Calculated properties

When beta-SnS [Cmcm] (-0.8% uniaxial strain along [010]) is calculated with DFT-LDA, the E_onset (α = 10 μm⁻¹) is 1.226 eV, the R(589 nm) is 56.85 %, the 589 nm refractive index is 5.302, the imaginary part of the refractive index at 589 nm is 3.071, the 193 nm refractive index is 1.041 and the imaginary part of the refractive index at 193 nm is 2.047. In experiments on unstrained SnS (orthorhombic), the refractive index is 3.6 (single crystal, infrared, extrapolated to zero wavelength, excluding lattice and free-carrier parts, infrared reflection).

We ran HSE on CuAlS2 [R3m] and found that its E_onset (α = 10 μm⁻¹) is 3.985 eV, its R(589 nm) is 20.07 %, its 589 nm refractive index is 2.623, its imaginary part of the refractive index at 589 nm is 0.000, its 193 nm refractive index is 2.969 and its imaginary part of the refractive index at 193 nm is 1.485. Experiment gives CuAlS2 (chalcopyrite, I-42d) a refractive index of 2.4.

We ran GGA-PBEsol on Cd3SeTe3Zn [P3m1] and found that its E_onset (α = 10 μm⁻¹) is 2.184 eV, its R(589 nm) is 29.64 %, its 589 nm refractive index is 3.332, its imaginary part of the refractive index at 589 nm is 0.419, its 193 nm refractive index is 1.420 and its imaginary part of the refractive index at 193 nm is 2.178.

When InN5Sc2Y2 [C2/m] is calculated with HSE, the E_onset (α = 10 μm⁻¹) is 2.876 eV, the R(589 nm) is 24.74 %, the 589 nm refractive index is 2.979, the imaginary part of the refractive index at 589 nm is 0.000, the 193 nm refractive index is 2.563 and the imaginary part of the refractive index at 193 nm is 1.571.

We ran v2-sregTM on AuCuBi2O2S2 [P-4m2] and found that its E_onset (α = 10 μm⁻¹) is 1.520 eV, its R(589 nm) is 35.74 %, its 589 nm refractive index is 3.616, its imaginary part of the refractive index at 589 nm is 1.096, its 193 nm refractive index is 2.073 and its imaginary part of the refractive index at 193 nm is 2.414.

We ran mBJ on Al4AsGaP4 [R3m] (under +3.6% shear between [0001] and [11-20]) and found that its E_onset (α = 10 μm⁻¹) is 3.722 eV, its R(589 nm) is 24.07 %, its 589 nm refractive index is 2.926, its imaginary part of the refractive index at 589 nm is 0.000, its 193 nm refractive index is 1.896 and its imaginary part of the refractive index at 193 nm is 2.973.

We ran DD-RSH-CAM on Pb2ZrTiO6 [P4/mmm] and found that its E_onset (α = 10 μm⁻¹) is 4.666 eV, its R(589 nm) is 17.75 %, its 589 nm refractive index is 2.456, its imaginary part of the refractive index at 589 nm is 0.000, its 193 nm refractive index is 2.929 and its imaginary part of the refractive index at 193 nm is 1.413. Experimentally, PbZr0.5Ti0.5O3 (alloy, P4mm) has a refractive index of 2.54 (film, ellipsometry at 633 nm).

When chalcopyrite MgSiAs2 [I-42d] (-3% biaxial strain in the (100) plane) is calculated with HSE, the E_onset (α = 10 μm⁻¹) is 3.010 eV, the R(589 nm) is 26.97 %, the 589 nm refractive index is 3.161, the imaginary part of the refractive index at 589 nm is 0.001, the 193 nm refractive index is 1.944 and the imaginary part of the refractive index at 193 nm is 2.573.

We ran GW (G0W0 from r2SCAN) on HfZrMo4O16 [C2] (+1% biaxial strain in the (001) plane, other dimensions held) and found that its E_onset (α = 10 μm⁻¹) is 4.960 eV, its R(589 nm) is 14.03 %, its 589 nm refractive index is 2.198, its imaginary part of the refractive index at 589 nm is 0.000, its 193 nm refractive index is 2.632 and its imaginary part of the refractive index at 193 nm is 1.472.

When Pd2S6Si [C2/m] is calculated with HSE06+D3(BJ), the E_onset (α = 10 μm⁻¹) is 1.702 eV, the R(589 nm) is 43.83 %, the 589 nm refractive index is 4.498, the imaginary part of the refractive index at 589 nm is 1.344, the 193 nm refractive index is 1.864 and the imaginary part of the refractive index at 193 nm is 1.343.

When I2Sr2Te [P-3m1] is calculated with DD-r2SCANH, the E_onset (α = 10 μm⁻¹) is 4.956 eV, the R(589 nm) is 10.96 %, the 589 nm refractive index is 1.990, the imaginary part of the refractive index at 589 nm is 0.000, the 193 nm refractive index is 2.454 and the imaginary part of the refractive index at 193 nm is 0.720.

When BBrH5N [Cmc21] is calculated with HLE17, the E_onset (α = 10 μm⁻¹) is 7.074 eV, the R(589 nm) is 5.271 %, the 589 nm refractive index is 1.596, the imaginary part of the refractive index at 589 nm is 0.000, the 193 nm refractive index is 1.882 and the imaginary part of the refractive index at 193 nm is 0.000.

When BClH5N [Cmc21] is calculated with r2SCAN+D3(BJ), the E_onset (α = 10 μm⁻¹) is 7.193 eV, the R(589 nm) is 6.165 %, the 589 nm refractive index is 1.661, the imaginary part of the refractive index at 589 nm is 0.000, the 193 nm refractive index is 1.958 and the imaginary part of the refractive index at 193 nm is 0.002.

We ran r2SCAN+rVV10 on silane [C2/c] and found that its E_onset (α = 10 μm⁻¹) is 7.344 eV, its R(589 nm) is 4.974 %, its 589 nm refractive index is 1.574, its imaginary part of the refractive index at 589 nm is 0.000, its 193 nm refractive index is 1.978 and its imaginary part of the refractive index at 193 nm is 0.000.

When BaSc2Te4O12 [P-1] (-3.6% uniaxial strain along [100], other dimensions held) is calculated with sX-LDA, the E_onset (α = 10 μm⁻¹) is 4.752 eV, the R(589 nm) is 11.13 %, the 589 nm refractive index is 2.001, the imaginary part of the refractive index at 589 nm is 0.000, the 193 nm refractive index is 2.375 and the imaginary part of the refractive index at 193 nm is 0.856.

We ran GGA-PBEsol on AlLa2O6Sc [I4/m] (lattice parameters set to La2LuAlO6 values) and found that its E_onset (α = 10 μm⁻¹) is 4.459 eV, its R(589 nm) is 16.30 %, its 589 nm refractive index is 2.354, its imaginary part of the refractive index at 589 nm is 0.000, its 193 nm refractive index is 2.530 and its imaginary part of the refractive index at 193 nm is 1.210.

When silicon carbide [P3m1] (under uniaxial strain of +2% in the [1-100] direction, other dimensions fixed) is calculated with r²SCAN, the E_onset (α = 10 μm⁻¹) is 5.070 eV, the R(589 nm) is 20.53 %, the 589 nm refractive index is 2.657, the imaginary part of the refractive index at 589 nm is 0.000, the 193 nm refractive index is 4.010 and the imaginary part of the refractive index at 193 nm is 1.268. Experiment gives unstrained SiC (moissanite, P63mc) a refractive index of 2.69 (single crystal).

We ran TASK on Al4GeO4 [Cmc21] and found that its E_onset (α = 10 μm⁻¹) is 5.291 eV, its R(589 nm) is 9.323 %, its 589 nm refractive index is 1.879, its imaginary part of the refractive index at 589 nm is 0.000, its 193 nm refractive index is 2.631 and its imaginary part of the refractive index at 193 nm is 1.276.

When Ag2Cl3Li [Fmmm] is calculated with DFT-LDA, the E_onset (α = 10 μm⁻¹) is 3.214 eV, the R(589 nm) is 16.12 %, the 589 nm refractive index is 2.341, the imaginary part of the refractive index at 589 nm is 0.000, the 193 nm refractive index is 2.041 and the imaginary part of the refractive index at 193 nm is 0.808.

We ran rev-vdW-DF2 on silicon tetrachloride [I-43m] (lattice parameters set to SiBr4 values) and found that its E_onset (α = 10 μm⁻¹) is 6.423 eV, its R(589 nm) is 5.500 %, its 589 nm refractive index is 1.613, its imaginary part of the refractive index at 589 nm is 0.000, its 193 nm refractive index is 2.164 and its imaginary part of the refractive index at 193 nm is 0.148.

When aluminum tetraoxycarbide [Cmc21] (under +4.5% shear between [010] and [100]) is calculated with GGA-PBEsol, the E_onset (α = 10 μm⁻¹) is 4.991 eV, the R(589 nm) is 9.964 %, the 589 nm refractive index is 1.923, the imaginary part of the refractive index at 589 nm is 0.000, the 193 nm refractive index is 2.367 and the imaginary part of the refractive index at 193 nm is 0.778. Experiment gives unstrained Al4CO4 (orthorhombic) a refractive index of 1.985 (at 589 nm, least principal value).

We ran DD-r2SCANH on Ga6O12SSr4 [I-43m] and found that its E_onset (α = 10 μm⁻¹) is 6.550 eV, its R(589 nm) is 5.702 %, its 589 nm refractive index is 1.627, its imaginary part of the refractive index at 589 nm is 0.000, its 193 nm refractive index is 1.958 and its imaginary part of the refractive index at 193 nm is 0.124.

When As2SSe2 [C2/m] (at a pressure of 1 GPa) is calculated with MN12-SX (remark: doubtful), the E_onset (α = 10 μm⁻¹) is 1.679 eV.

When SiSn [P3m1] is calculated with GGA-PBEsol, the E_onset (α = 10 μm⁻¹) is 1.614 eV, the R(589 nm) is 49.67 %, the 589 nm refractive index is 5.188, the imaginary part of the refractive index at 589 nm is 1.715, the 193 nm refractive index is 0.701 and the imaginary part of the refractive index at 193 nm is 2.253.